Relaxed structures from a DFT study of Au on Ge's site in GeSe2 (I-42d)

They can include metastable forms and reference structures, such as a clean host or a free molecule. Learned potentials proposed many of the starting structures, and made any amorphous part.

A periodic cell (AuGe15Se32, charge -1, net moment 2 μB), relaxed in DD-RSH-CAM:
48
Lattice="-11.5864 0 0 0 -11.5864 0 -5.7932 -5.7932 9.6418" pbc="T T T"
Ge -5.782 -11.582 0.046
Ge -5.796 -5.797 0.016
Se -10.115 -10.133 1.185
Se -7.211 -7.26 1.217
Se -1.394 -7.252 1.204
Se -10.211 -4.336 1.2
Se -4.374 -4.349 1.22
Se -1.484 -1.445 1.165
Se -4.368 -10.158 1.293
Se -7.201 -1.444 1.263
Ge -11.686 -2.871 2.347
Ge -11.509 -8.71 2.362
Ge -5.785 -2.901 2.447
Ge -5.792 -8.69 2.454
Se -10.16 -13.062 3.509
Se -13.006 -10.104 3.555
Se -4.326 -7.269 3.631
Se -10.131 -7.248 3.621
Se -13.044 -4.334 3.625
Se -7.25 -4.314 3.63
Se -4.335 -13.109 3.69
Se -7.251 -10.07 3.692
Ge -14.411 -8.685 4.795
Ge -8.773 -2.899 4.767
Ge -8.698 -8.631 4.875
Ge -14.479 -2.959 4.884
Se -12.954 -7.218 5.913
Se -10.22 -4.375 5.884
Se -7.342 -13.046 5.977
Se -10.134 -10.109 6.043
Se -4.263 -10.139 5.984
Se -13.044 -13.068 6.053
Se -7.316 -7.168 6.101
Se -4.265 -4.423 6.122
Ge -14.472 -11.597 7.221
Ge -8.713 -11.582 7.216
Ge -8.766 -5.656 7.243
Ge -14.39 -5.909 7.272
Se -12.986 -15.977 8.438
Se -15.94 -13.009 8.408
Se -7.236 -10.172 8.394
Se -10.14 -7.173 8.447
Se -7.541 -15.76 8.509
Se -10.124 -13.004 8.466
Se -13.049 -10.175 8.46
Se -15.599 -7.361 8.581
Au -5.806 -5.779 9.231
Ge -5.8 -11.588 9.621

A periodic cell (AuGe15Se32, charge -1), relaxed in DD-RSH-CAM with forces of up to 0.19 eV/Å left:
48
Lattice="-11.5864 0 0 0 -11.5864 0 -5.7932 -5.7932 9.6418" pbc="T T T"
Ge -5.794 -5.791 0.013
Ge -5.784 -11.579 0.085
Se -10.067 -9.868 0.89
Se -1.544 -1.692 0.915
Se -7.221 -7.237 1.217
Se -1.417 -7.203 1.187
Se -10.195 -4.393 1.196
Se -4.364 -4.357 1.22
Se -4.386 -10.138 1.324
Se -7.187 -1.441 1.316
Ge -11.51 -8.695 2.268
Ge -11.703 -2.915 2.278
Ge -5.816 -8.667 2.47
Ge -5.764 -2.915 2.465
Se -10.206 -13.091 3.473
Se -12.976 -10.103 3.497
Se -10.182 -7.256 3.619
Se -4.311 -7.251 3.61
Se -13.034 -4.355 3.629
Se -7.259 -4.329 3.616
Se -4.319 -13.123 3.711
Se -7.265 -10.045 3.721
Ge -14.382 -8.672 4.747
Ge -8.781 -2.907 4.741
Ge -8.731 -8.613 4.884
Ge -14.457 -2.976 4.895
Se -7.348 -13.056 5.939
Se -4.239 -10.095 5.949
Se -13.033 -13.058 6.045
Se -10.149 -10.119 6.037
Se -12.984 -7.233 5.984
Se -10.162 -4.351 5.981
Se -7.325 -7.162 6.114
Se -4.262 -4.431 6.141
Ge -14.458 -11.56 7.188
Ge -8.72 -11.605 7.187
Ge -14.421 -5.906 7.346
Ge -8.724 -5.669 7.337
Se -15.931 -12.981 8.337
Se -7.233 -10.191 8.332
Se -12.966 -15.978 8.447
Se -10.184 -7.175 8.441
Se -10.13 -13.01 8.46
Se -13.037 -10.158 8.458
Se -7.512 -15.809 8.687
Se -15.616 -7.348 8.717
Ge -5.799 -11.593 9.577
Au -5.787 -5.803 9.584

A periodic cell (AuGe15Se32, charge +1, net moment 2 μB), relaxed in DD-RSH-CAM:
48
Lattice="-11.5864 0 0 0 -11.5864 0 -5.7932 -5.7932 9.6418" pbc="T T T"
Ge -5.782 -11.577 0.052
Ge -11.595 -5.786 0.131
Ge -5.799 -5.789 0.164
Se -1.431 -7.356 1.204
Se -10.184 -4.237 1.229
Se -7.222 -1.433 1.24
Se -10.72 -10.811 1.257
Se -4.347 -10.155 1.268
Se -7.227 -7.294 1.308
Se -4.361 -4.32 1.326
Se -0.903 -0.794 1.269
Ge -11.73 -8.963 2.401
Ge -11.465 -2.621 2.421
Ge -5.775 -8.731 2.499
Ge -5.798 -2.839 2.49
Se -10.112 -7.595 3.39
Se -13.074 -4.002 3.412
Se -9.935 -12.966 3.703
Se -4.429 -12.92 3.701
Se -13.239 -10.205 3.707
Se -7.142 -10.24 3.706
Se -4.395 -7.227 3.691
Se -7.164 -4.348 3.68
Ge -14.475 -14.304 4.816
Ge -8.708 -8.87 4.795
Ge -14.403 -8.537 4.846
Ge -8.76 -3.046 4.821
Se -12.767 -7.082 5.694
Se -10.394 -4.488 5.688
Se -7.451 -7.225 5.929
Se -4.152 -4.36 5.962
Se -13.076 -12.893 6.088
Se -10.105 -10.296 6.059
Se -7.357 -13.415 6.349
Se -4.227 -9.779 6.346
Ge -14.187 -5.795 7.042
Ge -8.975 -5.779 7.039
Ge -8.705 -11.676 7.367
Ge -14.463 -11.488 7.387
Au -5.786 -5.783 8.058
Se -7.657 -15.79 8.223
Se -15.508 -7.361 8.226
Se -13.018 -15.948 8.489
Se -15.917 -12.95 8.527
Se -7.233 -10.208 8.484
Se -10.118 -7.211 8.509
Se -10.169 -13.028 8.601
Se -12.976 -10.121 8.585

A periodic cell (AuGe15Se32, charge +3, net moment 2 μB), relaxed in DD-RSH-CAM:
48
Lattice="-11.5864 0 0 0 -11.5864 0 -5.7932 -5.7932 9.6418" pbc="T T T"
Ge -5.836 -11.596 0.052
Ge -11.587 -5.762 0.195
Ge -5.76 -5.789 0.216
Se -10.847 -11.036 0.96
Se -4.353 -10.176 1.198
Se -1.375 -7.431 1.19
Se -1.041 -0.969 1.24
Se -7.218 -7.288 1.335
Se -7.274 -1.398 1.284
Se -10.166 -4.292 1.363
Se -4.366 -4.264 1.358
Ge -11.665 -9.083 2.294
Ge -5.719 -8.722 2.466
Ge -5.846 -2.817 2.509
Ge -11.503 -2.679 2.484
Se -10.01 -7.745 3.32
Se -13.128 -4.015 3.505
Se -13.231 -10.268 3.633
Se -4.312 -7.153 3.554
Se -10.045 -12.895 3.728
Se -7.267 -4.296 3.679
Se -4.488 -12.914 3.758
Se -6.9 -10.215 3.884
Ge -14.268 -8.428 4.637
Ge -8.593 -8.914 4.849
Ge -8.779 -2.927 4.849
Ge -2.947 -14.281 4.875
Se -12.647 -7.063 5.612
Se -7.473 -6.966 5.84
Se -10.452 -4.313 5.763
Se -4.191 -4.437 5.948
Se -13.132 -12.813 6.101
Se -10.025 -10.262 6.125
Se -7.319 -13.382 6.385
Se -4.136 -9.415 6.446
Ge -14.145 -5.846 6.919
Ge -9.081 -5.674 7.061
Ge -8.67 -11.674 7.449
Ge -14.42 -11.425 7.497
Se -15.476 -7.646 8.037
Au -5.9 -6.106 7.969
Se -7.577 -15.865 8.257
Se -13.207 -16.041 8.537
Se -15.957 -12.871 8.481
Se -10.181 -7.201 8.454
Se -10.159 -13.037 8.636
Se -7.255 -10.18 8.602
Se -12.908 -10.074 8.647

A periodic cell (AuGe15Se32, net moment 3 μB), relaxed in DD-RSH-CAM:
48
Lattice="-11.5864 0 0 0 -11.5864 0 -5.7932 -5.7932 9.6418" pbc="T T T"
Ge -5.791 -11.585 0.03
Se -10.056 -10.026 1.199
Se -7.203 -7.266 1.206
Se -1.393 -7.27 1.19
Se -10.211 -4.337 1.193
Se -4.402 -4.341 1.201
Se -1.514 -1.515 1.187
Se -7.232 -1.431 1.232
Se -4.359 -10.173 1.264
Ge -11.507 -8.667 2.414
Ge -5.765 -8.674 2.436
Ge -11.682 -2.919 2.394
Ge -5.826 -2.908 2.422
Se -10.187 -13.061 3.532
Se -4.354 -13.107 3.643
Se -12.978 -10.117 3.567
Se -4.289 -7.256 3.604
Se -13.054 -4.383 3.646
Se -7.28 -4.319 3.622
Se -7.213 -10.055 3.688
Se -10.125 -7.201 3.655
Ge -14.422 -8.706 4.784
Ge -2.927 -2.967 4.844
Ge -8.76 -2.879 4.777
Ge -8.677 -8.618 4.862
Se -12.97 -7.257 5.947
Se -13.08 -13.092 6.028
Se -7.326 -13.031 5.985
Se -10.113 -10.096 6.025
Se -4.28 -10.147 5.974
Se -10.198 -4.332 5.953
Se -7.287 -7.164 6.101
Se -4.295 -4.431 6.095
Ge -14.49 -11.614 7.208
Ge -8.71 -11.567 7.218
Ge -14.394 -5.882 7.241
Ge -8.753 -5.683 7.239
Se -13.005 -15.97 8.433
Se -15.959 -13.022 8.402
Se -10.137 -13.003 8.431
Se -13.054 -10.187 8.422
Se -7.246 -10.156 8.414
Se -7.39 -15.813 8.476
Se -15.71 -7.33 8.506
Se -10.107 -7.179 8.47
Au -5.765 -5.778 9.512
Ge -11.6 -11.593 9.633
Ge -5.805 -11.588 9.613

A periodic cell (AuGe15Se32, net moment 1 μB), relaxed in DD-RSH-CAM:
48
Lattice="-11.5864 0 0 0 -11.5864 0 -5.7932 -5.7932 9.6418" pbc="T T T"
Ge -5.803 -5.798 0.012
Ge -5.783 -11.578 0.061
Se -10.093 -10.003 0.999
Se -1.502 -1.551 1.007
Se -7.214 -7.253 1.226
Se -1.418 -7.233 1.2
Se -10.19 -4.359 1.195
Se -4.38 -4.357 1.221
Se -4.377 -10.153 1.308
Se -7.193 -1.435 1.283
Ge -11.536 -8.702 2.328
Ge -11.67 -2.899 2.324
Ge -5.799 -8.681 2.466
Ge -5.776 -2.901 2.452
Se -10.189 -13.05 3.499
Se -12.98 -10.132 3.542
Se -10.142 -7.269 3.6
Se -4.309 -7.258 3.621
Se -13.052 -4.342 3.605
Se -7.249 -4.318 3.626
Se -4.314 -13.092 3.663
Se -7.251 -10.075 3.699
Ge -8.773 -2.896 4.748
Ge -14.406 -8.692 4.772
Ge -8.699 -8.641 4.873
Ge -14.477 -2.951 4.866
Se -10.195 -4.359 5.926
Se -13.051 -13.069 6.05
Se -7.347 -13.091 6.017
Se -10.126 -10.115 6.048
Se -4.256 -10.108 5.999
Se -12.976 -7.244 5.971
Se -7.312 -7.152 6.088
Se -4.27 -4.427 6.105
Ge -14.473 -11.593 7.22
Ge -8.712 -11.589 7.227
Ge -14.39 -5.868 7.291
Ge -8.765 -5.684 7.264
Se -12.963 -15.952 8.435
Se -15.954 -13.012 8.383
Se -7.226 -10.171 8.385
Se -10.136 -13.011 8.457
Se -13.046 -10.169 8.452
Se -10.144 -7.191 8.463
Se -7.565 -15.801 8.646
Se -15.59 -7.308 8.694
Au -5.803 -5.776 9.352
Ge -5.798 -11.593 9.609

A periodic cell (AuGe15Se32, charge +2, net moment 1 μB), relaxed in HSE06 with forces of up to 0.10 eV/Å left:
48
Lattice="-11.5864 0 0 0 -11.5864 0 -5.7932 -5.7932 9.6418" pbc="T T T"
Ge -5.829 -11.603 0.044
Ge -5.764 -5.799 0.22
Ge -11.624 -5.741 0.169
Se -10.738 -10.833 1.099
Se -4.375 -10.144 1.184
Se -1.429 -7.385 1.171
Se -0.913 -0.829 1.184
Se -7.254 -7.275 1.33
Se -10.169 -4.265 1.308
Se -7.269 -1.417 1.275
Se -4.368 -4.277 1.369
Ge -11.706 -9.012 2.319
Ge -11.465 -2.607 2.435
Ge -5.783 -8.739 2.466
Ge -5.846 -2.823 2.526
Se -10.092 -7.656 3.347
Se -13.08 -3.966 3.455
Se -13.273 -10.237 3.62
Se -4.389 -7.168 3.584
Se -9.985 -12.904 3.731
Se -4.456 -12.901 3.726
Se -7.234 -4.305 3.725
Se -7.03 -10.247 3.798
Ge -14.308 -8.421 4.64
Ge -2.925 -14.288 4.845
Ge -8.698 -8.915 4.792
Ge -8.781 -2.953 4.885
Se -12.675 -7.016 5.549
Se -7.495 -7.15 5.834
Se -10.418 -4.346 5.841
Se -4.199 -4.391 5.951
Se -13.114 -12.815 6.087
Se -10.104 -10.287 6.094
Se -7.326 -13.356 6.378
Se -4.138 -9.445 6.455
Ge -14.171 -5.838 6.906
Ge -8.997 -5.753 7.054
Ge -8.692 -11.656 7.408
Ge -14.415 -11.44 7.487
Au -5.783 -6.292 7.96
Se -15.379 -7.703 8.072
Se -7.382 -16.015 8.177
Se -13.21 -16.054 8.53
Se -15.969 -12.869 8.482
Se -7.266 -10.148 8.548
Se -10.166 -7.218 8.478
Se -10.155 -13.025 8.633
Se -12.902 -10.083 8.639

A periodic cell (AuGe15Se32, charge +1, net moment 2 μB), relaxed in HSE06:
48
Lattice="-11.5864 0 0 0 -11.5864 0 -5.7932 -5.7932 9.6418" pbc="T T T"
Ge -5.789 -11.58 0.052
Ge -11.595 -5.787 0.133
Ge -5.795 -5.791 0.167
Se -10.72 -10.816 1.247
Se -1.431 -7.359 1.208
Se -10.17 -4.239 1.227
Se -7.234 -1.437 1.24
Se -4.344 -10.162 1.262
Se -7.228 -7.298 1.309
Se -4.354 -4.319 1.327
Se -0.911 -0.802 1.264
Ge -11.728 -8.969 2.403
Ge -11.464 -2.625 2.414
Ge -5.771 -8.736 2.498
Ge -5.799 -2.838 2.488
Se -10.114 -7.583 3.384
Se -13.071 -4.009 3.409
Se -9.935 -12.967 3.703
Se -4.43 -12.917 3.697
Se -13.244 -10.211 3.711
Se -7.141 -10.237 3.712
Se -4.392 -7.223 3.686
Se -7.17 -4.348 3.679
Ge -14.474 -14.305 4.811
Ge -8.71 -8.86 4.798
Ge -14.405 -8.538 4.849
Ge -8.759 -3.043 4.826
Se -12.767 -7.08 5.699
Se -10.388 -4.491 5.69
Se -7.431 -7.227 5.944
Se -4.157 -4.356 5.966
Se -13.068 -12.893 6.083
Se -10.109 -10.294 6.06
Se -7.345 -13.404 6.344
Se -4.239 -9.778 6.347
Ge -14.189 -5.79 7.045
Ge -8.972 -5.787 7.043
Ge -8.709 -11.677 7.368
Ge -14.461 -11.489 7.382
Au -5.79 -5.769 8.058
Se -7.641 -15.797 8.219
Se -15.539 -7.346 8.221
Se -13.023 -15.94 8.496
Se -15.918 -12.948 8.523
Se -7.234 -10.206 8.485
Se -10.12 -7.216 8.515
Se -10.171 -13.037 8.603
Se -12.97 -10.123 8.582

A periodic cell (AuGe15Se32, charge +2, net moment 1 μB), relaxed in DD-RSH-CAM:
48
Lattice="-11.5864 0 0 0 -11.5864 0 -5.7932 -5.7932 9.6418" pbc="T T T"
Ge -5.832 -11.599 0.047
Ge -5.757 -5.797 0.22
Ge -11.621 -5.743 0.168
Se -10.795 -10.86 1.063
Se -4.384 -10.138 1.182
Se -1.43 -7.385 1.161
Se -0.954 -0.86 1.2
Se -7.248 -7.265 1.331
Se -10.177 -4.271 1.321
Se -7.269 -1.41 1.279
Se -4.379 -4.27 1.377
Ge -11.728 -9.033 2.304
Ge -11.472 -2.617 2.445
Ge -5.78 -8.728 2.467
Ge -5.85 -2.815 2.532
Se -10.092 -7.689 3.312
Se -13.076 -3.989 3.459
Se -13.278 -10.245 3.628
Se -4.376 -7.169 3.583
Se -10.004 -12.9 3.734
Se -4.442 -12.904 3.723
Se -7.24 -4.289 3.735
Se -7.006 -10.234 3.816
Ge -14.298 -8.42 4.638
Ge -2.919 -14.3 4.837
Ge -8.702 -8.915 4.783
Ge -8.774 -14.51 4.895
Se -12.669 -7.014 5.547
Se -7.53 -7.135 5.82
Se -4.189 -4.4 5.942
Se -10.408 -4.309 5.868
Se -13.123 -12.829 6.093
Se -10.102 -10.272 6.099
Se -7.323 -13.301 6.356
Se -4.117 -9.449 6.449
Ge -14.167 -5.848 6.906
Ge -9.001 -5.734 7.069
Ge -8.689 -11.633 7.415
Ge -14.409 -11.443 7.49
Au -5.774 -6.35 7.957
Se -15.341 -7.733 8.06
Se -7.35 -16.016 8.169
Se -13.219 -16.06 8.534
Se -15.972 -12.87 8.475
Se -10.167 -7.207 8.477
Se -10.145 -13.016 8.633
Se -12.898 -10.088 8.64
Se -7.267 -10.135 8.569
